rock-salt CaS (Fm-3m) by r2SCAN → melting point 2698 K; vs measured: melting point = 2797 K (CRC Handbook value)